cubic Ag3AuCu16Hf4 [#215], at 1.5 GPa | DFT-PBEsol | theoretical electronic band gap: 0.0 eV
CsRbBa2P2 [P-4m2] | AM05 | formation energy: -0.5 eV per atom
cubic Cu2FeGa [#225], at 6 GPa | optB86b-vdW+SOC | theoretical electronic band gap: 0.0 eV
rhombohedral As3B5PSb [#160], -1% biaxial strain in the (0001) plane | DFT-r2SCAN | average volume per atom: 14 Å³ per atom
orthorhombic F4SrZn [#63] | PET-MAD-S 1.6 (machine-learned potential) | minimum optical phonon frequency ω_min at the Γ point (imaginary modes negative): -125.7 cm-1
CsKCa2Sb2 [P4mm] | PET-OMat-S (machine-learned potential) | bulk elastic modulus: 18 GPa
triclinic I5Nb [#2], at 6 GPa | PET-OMat-S+D3(BJ) (machine-learned potential) | average volume per atom: 30 Å³ per atom; vs experiment: I5Nb (P-1) at ambient pressure: volume 37.95 Å³/atom (diffraction)
Rb3VSeTe3 [R3m], on the lattice of Rb3NbSeTe3 | TASK | effective mass of electrons: 1.72 m_0
CoNi [Pm-3m] | RPA@PBEsol (remark: doubtful: it includes the strain energy of another functional's geometry) | formation energy: 0.1 eV per atom
Ba3Mg6Pt3Ag2Au [Fmm2], +1.5% biaxial strain in the (010) plane | DFT-HSE06 (remark: doubtful: the average over energy may be far from the value at the Fermi level itself, and can even change the other way) | D(E) averaged from about 0.4 eV below to about 0.4 eV above E_F: 0.374 states/eV per atom
Fe3Si4 [C2/m], spins ferromagnetic | DFT-r2SCAN | average volume per atom: 13 Å³ per atom
orthorhombic F2TeZr [#59], on the lattice of ThTeF2 | DFT-PBEsol | optical absorption threshold at 10 per micron: 1.211 eV | reflectance at 589 nm: 42.62 % | index of refraction at 589 nm: 3.162 | imaginary refractive index (589 nm): 2.172 | index of refraction at 193 nm: 1.790 | imaginary refractive index (193 nm): 0.950
monoclinic Mg2Rh4Si3SnY2 [#12], P-1 order with 46% unlike pairs | DFT-HSE06 | D(E) averaged from about 0.4 eV below to about 0.4 eV above E_F: 0.349 states/eV per atom
orthorhombic AlGeMn [#59], spins up-down-up-down | SOGGA | D(E) averaged from about 0.4 eV below to about 0.4 eV above E_F: 0.835 states/eV per atom | largest local magnetic moment (spin contribution): 2.088 μB; vs experiment: AlGeMn (Cu2Sb type, P4/nmm): ordered moment 1.7 μB (for Mn, M(I) site)
tetragonal CuOY3 [#127] | DFT-PBEsol | D(E) averaged from about 0.2 eV below to about 0.2 eV above E_F: 0.750 states/eV per atom
PbHg2ZnSe4 [R3m], on the lattice of PbHg2ZnS4 | TPSS | theoretical electronic band gap: 0.6 eV